Task: estimate the r2SCAN result for cubic IrAsTe [P2_13] (remark: without LO-TO splitting).
Answer: highest zone-center phonon frequency 252 cm-1

Q: What does PBEsol give for orthorhombic Al2O3 [Cmc2_1] ((001) plane strained biaxially by +2%)?
A: The volume is 13.7 Å³/atom.
When unstrained Al2O3 (R-3c) is measured, the volume is 8.48 Å³/atom (diffraction).

Q: What does CAM-B3LYP give for SrAl4O7 [C2/c]?
A: The calculated smallest direct gap is 8.849 eV.
Measurements on SrAl4O7 (C2/c) find an optical gap of 5.11 eV (powder, doped with 15% Dy3+, combustion synthesis, UV absorption).

Q: What does r2SCAN give for monoclinic Y3AsSe2 [C2/m]?
A: The density of states within about 0.4 eV of the Fermi level is 0.404 states/eV per atom and the highest zone-centre vibration of the computed cell is 215.4 cm⁻¹.

Task: estimate the PBEsol result for rhombohedral AlFeB2O6 [R-3] (remark: not the ground state).
Answer: net magnetic moment 0.50 μB/atom

Task: estimate the SG4 result for orthorhombic CoSi [Pnma] ((001) plane strained biaxially by -2.4%).
Answer: density of states within about 0.2 eV of the Fermi level 0.497 states/eV per atom, energy relative to the unstrained cell 15.05 meV/atom and mean in-plane stress, positive in tension -9.247 GPa

Task: estimate the optB88-vdW result for orthorhombic PbSi4C [Imm2] (-3.6% axial strain in the [010] direction).
Answer: density of states within about 0.2 eV of the Fermi level 0.278 states/eV per atom, energy relative to the unstrained cell 11.11 meV/atom and uniaxial stress, positive in tension -4.965 GPa

Q: What does HISS give for triclinic SnC2N2S2 [P-1]?
A: The calculated smallest direct gap is 3.567 eV.
Experimentally, it has an optical gap of 3.37 eV (powder, diffuse reflectance).

Task: estimate the HSE06 result for β-cristobalite SiO2 [I-42d] ([110], [001] shear strain component = +4.5%).
Answer: calculated smallest direct gap 7.515 eV, energy relative to the unstrained cell 2.619 meV/atom and shear stress 1.336 GPa
As measured, unstrained SiO2 (P42/mnm) has an optical gap of 8.75 eV (single crystal, 290 K, optical absorption threshold).

Task: estimate the r2SCAN result for triclinic MgCdZn4Se4STe [P1].
Answer: volume 24.7 Å³/atom

Q: What does PBEsol give for B3 ZnO (+3% axial strain in the [001] direction)?
A: The lowest optical phonon at the zone centre (negative if imaginary) is 375.1 cm⁻¹, the mean lattice thermal conductivity at 300 K is 50.35 W/(m K), the lattice thermal conductivity across the c axis at 300 K is 49.29 W/(m K), the lattice thermal conductivity along the c axis at 300 K is 52.49 W/(m K) and the mean lattice thermal conductivity at 300 K with a single isotope of each element is 56.21 W/(m K).
When unstrained ZnO (P63mc) is measured, the thermal conductivity is 54 W/(m K) (300 K, handbook value) and the thermal conductivity is 54 W/(m K) (single crystal, along c, 300 K). When unstrained ZnO (wurtzite, P63mc) is measured, the thermal conductivity is 60 W/(m K) (in the basal plane).

Task: estimate the PET-OMAD-S (machine-learned potential) result for In2GaAlSbP3 [Pm].
Answer: longitudinal speed of sound in a polycrystal 4.795 km/s, transverse speed of sound in a polycrystal 2.592 km/s and elastic Debye temperature 295.9 K

Q: What does PBEsol give for orthorhombic MgTe2 [Pnnm]?
A: The lowest optical phonon at the zone centre (negative if imaginary) is 26.93 cm⁻¹.

Task: estimate the r2SCAN result for rhombohedral Ga6AlP3As4 [R3m].
Answer: lattice constant a 3.942 Å, lattice constant c 67.64 Å, density 4.585 g/cm³ and mean distance to the nearest neighbour 2.399 Å

Q: What does GW (G0W0@PBEsol) give for BeSO4 [I-4]?
A: The calculated band gap is 10.30 eV.

Task: estimate the DD-r2SCANH result for tetragonal ordered Al0.5In0.5O [I4mm].
Answer: calculated band gap 4.24 eV

Task: estimate the r2SCAN result for monoclinic ordered Al2As0.5Sb0.5Bi [P2/m].
Answer: volume 23.4 Å³/atom

Q: What does Tersoff (force field) give for trigonal ordered Si0.5Ge0.5 [P3m1]?
A: The volume is 21.3 Å³/atom.

Q: What does HSE12 give for monoclinic MgCu2SiSSe3 [Cm]?
A: The calculated band gap is 2.60 eV.

Task: estimate the vdW-DF-cx result for Sn2ZrS4Se2 [P3m1].
Answer: volume 23.3 Å³/atom

Q: What does B3PW91 give for monoclinic ScAg3As2O8 [C2/m] (+1% axial strain in the [010] direction)?
A: The calculated smallest direct gap is 3.114 eV.

Task: estimate the r2SCAN result for monoclinic Bi2Se3 [P2_1/m] ((100) plane strained biaxially by -1.5%).
Answer: volume 31.4 Å³/atom
Measurements on unstrained Bi2Se3 (R-3m) find a volume of 28.38 Å³/atom (diffraction).

Q: What does r2SCAN give for Ge [P21/m]?
A: The density is 5.108 g/cm³, the mean distance to the nearest neighbour is 2.438 Å, the lattice constant a is 6.409 Å, the lattice constant b is 4.021 Å, the lattice constant c is 9.487 Å and the β of the conventional cell is 105.0 °.
In experiments on Ge (diamond, Fd-3m), the density is 5.32 g/cm³ (298 K).

Task: estimate the DD-r2SCANH result for tetragonal ordered Hg0.5Cd0.5C2N2S2 [I-4] (keeping the HgZnC4N4S4 lattice).
Answer: calculated band gap 4.96 eV
Measurements on unstrained Hg0.5Cd0.5C2N2S2 (I-4) find a band gap of 3.27 eV.

Task: estimate the HSE06 result for trigonal LaHfNbO6 [P-31c] ((0001) plane strained biaxially by +1%).
Answer: calculated band gap 5.33 eV

Task: estimate the r2SCAN+rVV10 result for trigonal ordered Mo0.5W0.5Te2 [P-3m1] (periodic 2/2 multilayer).
Answer: formation energy -0.19 eV/atom

Q: What does r2SCAN give for monoclinic Gd3Rb2TlS6 [C2/m]?
A: The hole mass (harmonic mean over directions) is 1.602 m_e, the shear modulus (Hill average) is 27.81 GPa, the Young's modulus (Hill average) is 69.41 GPa, the highest zone-centre vibration of the computed cell is 266.8 cm⁻¹, the largest spin moment on one atom is 7.002 μB and the energy of mixing from GdTlS2 and GdRbS2 in the R-3m structure is -2.793 meV/atom.

Task: estimate the PBEsol result for tetragonal NaInGeO4 [I-4].
Answer: lowest optical phonon at the zone centre (negative if imaginary) 129.9 cm⁻¹, mean electronic relative permittivity 3.135, long-wavelength refractive index (mean over directions) 1.770 and birefringence (extraordinary less ordinary index) 0.075

Task: estimate the PET-OMAD-S (machine-learned potential) result for K4OI2 [I4/mmm].
Answer: volume 33.9 Å³/atom

Q: What does r2SCAN give for trigonal Ni2AlSi2 [P-3m1]?
A: The lowest optical phonon at the zone centre (negative if imaginary) is 101.6 cm⁻¹.

Task: estimate the r2SCAN result for GaAlN2 [I-42d] (-2.25% biaxial strain in the (001) plane).
Answer: energy relative to the unstrained cell 10.75 meV/atom and mean in-plane stress, positive in tension -7.050 GPa

Task: estimate the LDA result for orthorhombic Sc2Ni2Si [Immm].
Answer: formation energy -0.78 eV/atom